Simulation summary

KSr$_2$O$_6$I (space group R$\bar{3}$, rhombohedral), biaxial ε$_∥$ = +1.5%, (11$\bar{2}$0) plane
functional: optB86b-vdW
remark: doubtful: the cells may differ in a second way, such as a distortion that only some of them made, so their differences needn't come from the stated change
calculated electronic band gap: 2.80 eV

ordered CsNa$_{0.5}$Li$_{0.5}$Se (space group P$\bar{4}$m2, tetragonal)
functional: DFT-LDA
cell volume per atom: 28.9 Å^3/atom

ordered W$_{0.375}$Mo$_{0.625}$ (space group Fmmm, orthorhombic)
functional: EAM (force field)
cell volume per atom: 15.8 Å^3/atom

delafossite CuFeO$_2$
functional: r2SCAN meta-GGA
net magnetization: 1.25 Bohr magnetons per atom
expt.: saturation moment per atom = 1.25 μB (delafossite, rhombohedral, powder, in a saturating field, 8 K, pulsed-field magnetization)

Tl$_2$PdHgCl$_6$ (space group C2/m, monoclinic)
functional: DFT-LDA
remark: doubtful
conduction-band effective mass: 0.74 m_e

Ge3Si11 (space group R3m), +2.4% uniaxial strain along [1-100]
functional: GFN1-xTB (tight binding)
calculated electronic band gap: 0.31 eV

TaAu$_3$ (space group I4/mmm, tetragonal)
functional: DFT-LDA
enthalpy of formation: -0.04 eV per atom

VRuCuZn (space group F$\bar{4}$3m, cubic)
functional: HSE06 hybrid DFT
remark: doubtful
enthalpy of formation: -0.14 eV per atom

CsPSO2 (space group Immm)
functional: DFT (PBEsol)
orientationally averaged electronic relative permittivity ε$_r$,∞: 2.634
static refractive index n(0) averaged over directions: 1.623

low cristobalite (SiO$_2$), [001] axis strained uniaxially by +3%
functional: HSEsol
calculated electronic band gap: 7.35 eV
expt.: unstrained SiO2 (amorphous, fused silica): band gap = 9.0 eV (298 K)

CaPbF$_6$ (space group R$\bar{3}$, rhombohedral)
functional: r2SCAN meta-GGA
remark: without LO-TO splitting
ω$_{max}$(Γ): 525 1/cm

ordered YSc$_{0.5}$In$_{0.5}$N$_2$ (space group Cmmm, orthorhombic), biaxial ε$_∥$ = -2.4%, (001) plane
functional: r2SCAN meta-GGA
remark: without LO-TO splitting
ω$_{max}$(Γ): 660 1/cm

TiNbMoGe (space group P4mm, tetragonal)
functional: DFT (PBEsol)
lowest optical phonon frequency at Γ (imaginary shown as negative): 154.1 1/cm
phonon-limited basal-plane resistivity at 300 K: 22.95 micro-ohm cm
phonon resistivity ρ$_{ph}$ parallel to c at T = 300 K: 36.67 micro-ohm cm
EPC constant λ: 0.414
300 K electron mean free path: 4.708 nm

TaZrMn$_4$ (space group F$\bar{4}$3m, cubic)
functional: DFT (PBEsol)
bulk modulus: 226 GPa

NaLiH$_6$PtO$_6$ (space group P3, trigonal)
functional: DFT (PBEsol)
remark: doubtful
hole conductivity effective mass (directional harmonic mean): 2.949 m_e

LaCS (space group C2/m, monoclinic)
functional: DFT (PBEsol)
orientationally averaged electronic relative permittivity ε$_r$,∞: 7.127
static refractive index n(0) averaged over directions: 2.670

TiAuGa (space group F$\bar{4}$3m, cubic)
functional: DFT (PBEsol)
cell volume per atom: 18.2 Å^3/atom

Ba2CaSbBr2Cl (space group P4/mmm)
functional: optB88-vdW
enthalpy of formation: -2.02 eV per atom

ordered HfS$_{0.5}$Se$_{0.5}$Te (space group P3m1, trigonal)
functional: rVV10
C33: 39.61 GPa
C44: 10.54 GPa
VRH Poisson's ratio: 0.246

BaZnO2 (space group P3121), -1% uniaxial strain along [1-100]
functional: PET-MAD-S 1.6 (machine-learned potential)
remark: without LO-TO splitting
ω$_{max}$(Γ): 642 1/cm

stannite Cu2ZnSiTe4 (space group I-42m), at 1.5 GPa
functional: GW (G₀W₀@HSE06)
calculated minimum direct energy gap: 1.281 eV
expt.: Cu2ZnSiTe4 (stannite, I-42m) at ambient pressure: band gap = 1.47 eV (300 K, direct)

Ba3Lu4O9 (space group R3), +1.5% shear strain between [1-100] and [0001]
functional: r2SCAN meta-GGA
calculated minimum direct energy gap: 3.949 eV
expt.: unstrained Ba3Lu4O9 (R3): band gap = 5.64 eV (powder, diffuse reflectance)

GaAl$_3$N$_3$P (space group Cm, monoclinic), biaxial ε$_∥$ = +1.5%, (010) plane
functional: HISS
cell volume per atom: 12.9 Å^3/atom

Ru2GeSn (space group P4/mmm)
functional: DFT (PBEsol)
electron-phonon resistivity at 300 K: 9.9 micro-ohm cm

rhombohedral BaTiO$_3$, biaxially strained by +2.4% in the (0001) plane, cell otherwise fixed
functional: r²SCANh
calculated electronic band gap: 3.89 eV
expt.: unstrained BaTiO3 (tetragonal, P4mm): band gap = 3.26 eV (298 K)

NaTe (space group P$\bar{1}$, triclinic)
functional: HSE06 hybrid DFT
calculated electronic band gap: 1.35 eV

TiCo$_4$Ge$_3$ (space group I4/mmm, tetragonal)
functional: optB88-vdW
remark: doubtful: it includes the strain energy of another functional's geometry
enthalpy of formation: -0.22 eV per atom

Sr$_2$SiAl$_7$ (space group P$\bar{4}$m2, tetragonal)
functional: DFT (PBEsol)
DOS near E$_F$ (about ±0.2 eV): 0.311 states/eV per atom

3R-NbSe$_2$
functional: r²SCAN+D3(BJ)-ATM
cell volume per atom: 22.3 Å^3/atom
expt.: volume = 21.62 Å³/atom (diffraction)

stannite Ag$_2$CdSnS$_4$
functional: HSE06 hybrid DFT
cell volume per atom: 24.8 Å^3/atom

NaY2AgSe4 (space group P2/m), -2% uniaxial strain along [010]
functional: r2SCAN meta-GGA
calculated electronic band gap: 1.84 eV

HfTa$_3$CN$_3$ (space group Amm2, orthorhombic)
functional: SevenNet-l3i5 (machine-learned potential)
VRH shear modulus G: 96.07 GPa
Young's modulus E in the Hill approximation: 261.6 GPa
VRH Poisson's ratio: 0.361
polycrystalline longitudinal sound velocity: 5.556 km s⁻¹
isotropic aggregate V$_S$: 2.587 km s⁻¹
Debye temperature derived from elastic moduli: 387.5 K